| Formula | Symmetry | Case | Method | Remark | Result | experiment |
|---|---|---|---|---|---|---|
| ordered Sr$_2$Ta$_{1.5}$Nb$_{0.5}$O$_7$ | Amm2 | - | r2SCAN | - | atomic volume 14.1 A^3/atom | - |
| In$_2$SrY$_3$ (110) surface | Pmc2$_1$ | 14.0 Å thick layer | r2SCAN | - | work function Φ 3.41 eV | - |
| AuInNi$_2$ | P6mm | - | PBEsol | - | formation energy -0.01 eV atom⁻¹ | - |
| bismuth scandium oxide (BiScO$_3$) | R3c | - | SevenNet-0 (machine-learned potential) | - | atomic volume 14.1 A^3/atom | BiScO3 (C2): volume = 13.73 Å³/atom (diffraction) |
| SnGeSi14 | I-4m2 | neutral Si vacancy (next to 4 Si), 32-atom cell, from the pure elements | LDA | doubtful: it includes the strain energy of another functional's geometry | formation energy 3.41 eV | - |
| GaAl7As8 | Amm2 | neutral As-on-Al antisite (site 1 of 4), 64-atom cell | HSE06 | - | calculated HOMO-LUMO energy gap ΔE$_{HL}$ 0.937 eV | - |
| Al$_3$CoIrRh | P4mm | - | PBEsol | - | atomic volume 12.6 A^3/atom | - |
| Cu$_2$Sc$_5$ | C2/c | neutral vacant Cu site, 28-atom supercell, Sc-rich conditions | optB88-vdW | doubtful: it includes the strain energy of another functional's geometry | formation energy 0.87 eV | - |
| PdPtSn | P-62m | Al substituting for Sn (next to 6 Pd and 3 Pt), 1 in 9 | HSE12s | - | DOS within ~0.4 eV of E$_F$ 0.209 states/eV per atom | - |
| MgTe | R-3m | sheet, 2 layers | rVV10 | - | electron affinity (EA) 3.40 eV | - |
| Br$_4$I$_2$K$_2$Te | C2/m | - | PBEsol | - | atomic volume 36.1 A^3/atom | - |
| ordered W$_{0.5}$Mo$_{0.5}$STe | - | nanosheet | PBEsol | doubtful | electron affinity (EA) 3.27 eV | - |